Calculated properties

Calculations on TiNbAlC in P-6m2 with PBE (remark: doubtful: it includes the strain energy of another functional's geometry) yield a ΔHf of -0.66 eV atom⁻¹. With PBE, we obtain for a (100)-oriented film of manganese phosphide (approximately 8 Å thick, with Te on the outermost P sites) an avg. NN distance rNN of 2.368 Å, a z_max − z_min of the atomic positions of 8.911 Å and a first-neighbor distance from a substitutional site to the film's host atoms of 2.720 Å. Calculations on the (11-20) surface of rhombohedral lanthanum gallate in R-3c, #167 (film 8.4 angstroms in thickness) with PBE yield an electron affinity of 3.50 eV. With r2SCAN, we obtain for the (001) surface of rock salt vanadium carbide in Fm-3m, #225 (film 18.5 angstroms in thickness) (remark: doubtful: it includes the strain energy of another functional's geometry) a surface energy per unit area of 1.25 J/m². As measured, VC (Fm-3m) has a mean surface energy of 1.35 J/m². Calculations on the (100) surface of InAgTe2 in P-42_1m, #113 (film 11.0 angstroms in thickness) with PBE yield an electron affinity of 4.66 eV. With r2SCAN+D3(BJ), we obtain for a sheet of W2Se3S in Cm (1 layer) an energy of cleavage of 0.45 J/m². With WC, we obtain for a neutral bismuth vacancy defect (Vac(Bi)) (next to 3 Sn and 1 Zn) in ZnSnBi2 in R3m, #160 (28-atom host supercell) an electronic DOS in a window of about ±0.4 eV centered on the Fermi energy of 0.387 states/eV per atom. With PBE, we obtain for the (11-20) surface of ordered In0.25Ga0.5Al0.25Sb in R3m, #160 (film 6.6 angstroms in thickness) an electron affinity of 4.53 eV. Calculations on the (010) surface of antimony phosphate in P2_1/m, #11 (film 10.9 angstroms in thickness) with r2SCAN yield a VBM depth below vacuum of 7.06 eV. With PBEsol, we obtain for the (11-20) surface of LiNbO3-type magnesium metasilicate (film 7.3 angstroms in thickness) (remark: doubtful: it includes the strain energy of another functional's geometry) a surface energy per unit area of 1.54 J/m². With PBE, we obtain for FeMo2Ni2 in C2/m, #12 (remark: not the ground state) an average bond length from Fe to its 8 closest atoms of 2.557 Å and an average bond length from Mo to its 8 closest atoms of 2.611 Å. Calculations on a (010) film of Ag2InSn (about 10 Å thick (on the ordered crystal's own axes), with Sb for the outermost In) with PBEsol yield an avg. NN distance rNN of 2.818 Å, a z_max − z_min of the atomic positions of 7.665 Å and a first-neighbor distance from a substitutional site to the film's host atoms of 2.794 Å. With HSE06, we obtain for hexagonal LaCl3 in P63/m a calculated smallest valence-to-conduction band gap at the same k-point of 5.838 eV. As measured, it has an optical gap of 6.53 eV (10 K, luminescence excitation spectrum). Calculations on an oxygen-for-fluorine substitution (O(F)) in cesium hexafluoroaluminate in Fm-3m, #225 (1 in every 24 substituted) with PBE yield a lattice parameter a of 9.438 Å, a mean separation between the doped site and its nearest neighbour (NN) of 1.883 Å and a volumetric strain based on volume per atom of 0.485 %. With PBEsol, we obtain for Mg2SnSiO6 in R3 an average electron effective mass of 0.36 m_0. Calculations on Li2SrPbN2 in Fmmm, #69 with PBE yield an electronic DOS in a window of about ±0.4 eV centered on the Fermi energy of 0.156 states/eV per atom and an ω_max(Γ) of the simulation cell of 666.0 cm⁻¹. Calculations on an antimony-for-niobium substitution (Sb(Nb)) in WNbO4 in P-6m2, #187 (1 in every 4 substituted) with r2SCAN yield an electronic DOS in a window of about ±0.4 eV centered on the Fermi energy of 0.255 states/eV per atom. With PBE+D2, we obtain for a nanosheet of SbVC2 in R3m, #160 (2-layer) (remark: doubtful) a VBM depth below vacuum of 5.69 eV. Calculations on ordered MoTe1.5S0.5 in Cm, #8 with rev-vdW-DF2 yield a cell volume per atom of 23.6 A^3/atom. Calculations on the (11-20) surface of ordered KSnAs0.5Sb0.5 in P3m1, #156 (film 6.5 angstroms in thickness) with PBE yield an avg. NN distance rNN of 2.946 Å, an extent of the slab's atomic coordinates along the surface normal of 5.681 Å and a separation of the closest pair of atoms of 2.605 Å. Calculations on a bismuth-for-germanium substitution (Bi(Ge)) (site 1 of 5) in ordered Ge2.5Si0.5N4 in Pm, #6 (1 in every 10 substituted) with r2SCAN (remark: doubtful: the moment doesn't fit the electron count, so bands are partly filled on this k-mesh) yield a calculated maximum bandgap in the neighbourhood of the Fermi energy of 0.781 eV and a calculated gap between the highest occupied and lowest unoccupied levels of 0.000 eV. Calculations on O substituting for C (site 1 of 2) in graphite (C) in P63/mmc (1 in 36) with rVV10 (remark: doubtful) yield a M_tot per cell of 0.218 μB and a maximum site-projected spin moment of 0.020 μB. With PBE0, we obtain for neutral interstitial oxygen (O(i)) in zinc metasilicate in C2/m, #12 (30-atom host supercell) a calculated gap between the highest occupied and lowest unoccupied levels of 2.922 eV, a M_tot per cell of 2 μB and a maximum site-projected spin moment of 1.278 μB. Calculations on an arsenic-for-tellurium substitution (As(Te)) in rock salt tin telluride (1 in every 16 substituted) with PBE yield a calculated gap between the highest occupied and lowest unoccupied levels of 0.000 eV. Calculations on ordered Cd0.6Zn0.3Hg0.1Se0.2Te0.8 in C2, #5 with r2SCAN yield a harmonic mean of the directional hole effective masses of 0.195 m_0 and an alloy formation enthalpy from the I-4m2 parent compounds Cd3Hg2SeTe4 and Cd3Zn2SeTe4 of 0.332 meV/atom. With PBE, we obtain for a nitrogen-for-oxygen substitution (N(O)) (next to 2 Pb) in Ba2ZrPbO6 in P4/mmm, #123 (1 in every 24 substituted) a lattice parameter a of 6.057 Å, a unit cell dimension c of 4.295 Å, an average nearest-neighbor distance at the 2-coordinate dopant site of 2.160 Å and a volumetric strain based on volume per atom of 0.546 %. Calculations on a neutral P vacancy in GaP in R-3m (28-atom cell, Ga-rich) with RPBE (remark: doubtful: it includes the strain energy of another functional's geometry) yield a ΔEf of 1.59 eV. With PBEsol, we obtain for Fe3MnPtNi in P4mm (remark: doubtful) a lattice parameter a of 2.559 Å, a unit cell dimension c of 10.63 Å, a mass per unit volume of 11.36 g/cm³, an avg. NN distance rNN of 2.486 Å and a separation of the closest pair of atoms of 2.461 Å. With PBE, we obtain for neutral antisite indium on the gallium sublattice (In(Ga)) (site 2 of 2) in In4Ga3As7 in P1, #1 (pure-element reservoirs, 28-atom supercell) (remark: doubtful: it includes the strain energy of another functional's geometry) a ΔEf of 0.47 eV. With optB88-vdW, we obtain for a nanosheet of HfSn2Se6 in C2/m, #12 (1 ML) an energy of cleavage of 0.35 J/m². With LDA, we obtain for an indium-for-zinc substitution (In(Zn)) in zinc silicon nitride in P3m1, #156 (1 in every 9 substituted) a lattice parameter a of 3.046 Å, a unit cell dimension c of 5.192 Å, an average nearest-neighbor distance at the 4-coordinate dopant site of 2.067 Å and a volumetric strain based on volume per atom of 2.079 %. With PBE0@PBE, we obtain for the (110) surface of rock salt aluminum nitride (film 11.5 angstroms in thickness) a VBM depth below vacuum of 5.87 eV. When AlN (P63mc) is measured, the ionisation energy is 9.5 eV (air-exposed epitaxial film, unchanged after sputter and anneal, synchrotron ARUPS).